Computed values

When Sc2GaN3 (scandium gallium nitride) (I4/mmm, #139) is calculated with HSE06, the theoretical smallest direct gap is 1.560 eV. We ran HSE06@PBE on a two-dimensional crystal of MoWSe3Te (Pmn21, #31) (thickness 1 layer) and found that its theoretical smallest direct gap is 1.849 eV. We ran HSEsol on Al3PAs2 (P3m1) and found that its theoretical smallest direct gap is 2.814 eV. When the (110) face of TiSnS4 (titanium tin sulfide) (Imma, #74) (d_slab = 7.6 Å) is calculated with HSE06, the theoretical smallest direct gap is 1.415 eV. When Cs2AgGaF6 (cesium silver gallium fluoride) (Fm-3m, #225) is calculated with PBE+D3, the theoretical smallest direct gap is 2.690 eV. We ran HSE06@PBE on matlockite (PbFCl) and found that its theoretical smallest direct gap is 4.526 eV. Experiment gives it a band gap of 5.2 eV (single crystal, reflection spectroscopy). When the (001) face of RuTe2 (ruthenium telluride) (Pa-3, #205) (d_slab = 12.8 Å) is calculated with PBEsol, the theoretical smallest direct gap is 0.245 eV. We ran PBE on the (10-10) face of Li3Al2GaO6 (lithium aluminum gallium oxide) (P31m, #157) (d_slab = 4.6 Å) and found that its theoretical smallest direct gap is 2.235 eV. When the (100) face of KAgTe (potassium silver telluride) (P4/nmm, #129) (d_slab = 14.2 Å) is calculated with PBE, the theoretical smallest direct gap is 0.890 eV. When rock salt CsI (001) (d_slab = 3.8 Å) is calculated with PBEsol, the theoretical smallest direct gap is 3.932 eV. Experimentally, CsI (B2 (CsCl type), Pm-3m) has a band gap of 6.4 eV (at zero pressure). When Sr3P4 (strontium phosphide) (Fdd2, #43) is calculated with PBE0@PBE, the theoretical smallest direct gap is 2.351 eV. When ordered Zr0.5Ti0.5O2 (100) (Pmn21, #31) (d_slab = 3.9 Å) is calculated with HSE06+D3(BJ), the theoretical smallest direct gap is 5.946 eV. Measurements on bulk Zr0.5Ti0.5O2 (alloy, Pbcn) find a band gap of 3.65 eV (diffuse reflectance at room temperature). We ran PBE on the (110) surface of zinc-blende AlAs (F-43m) (18.1 Å film) and found that its theoretical smallest direct gap is 1.550 eV. Experimentally, bulk AlAs (zincblende, F-43m) has a smallest direct gap of 3.14 eV (300 K, transmission). When GaB2N3 (100) (Imm2, #44) (d_slab = 6.8 Å) is calculated with r2SCAN, the theoretical smallest direct gap is 2.654 eV. We ran r²SCAN+D3(BJ) on ordered Hg0.5Zn0.5Se (P63mc, #186) and found that its theoretical smallest direct gap is 0.291 eV. We ran HSE06@PBE on ordered Mg0.5Zn0.5Se (11-20) (P3m1, #156) (d_slab = 6.1 Å) and found that its theoretical smallest direct gap is 3.464 eV.